DFT results

- orthorhombic La₂ZrS₅ (Pnma): vdW-DF-cx volume 21.3 Å3/atom; vs observed: volume 21.71 Å³/atom (100 K, diffraction)
- transjordanite (dinickel phosphide): B3LYP volume 11.3 Å3/atom; vs observed: volume 11.17 Å³/atom (diffraction)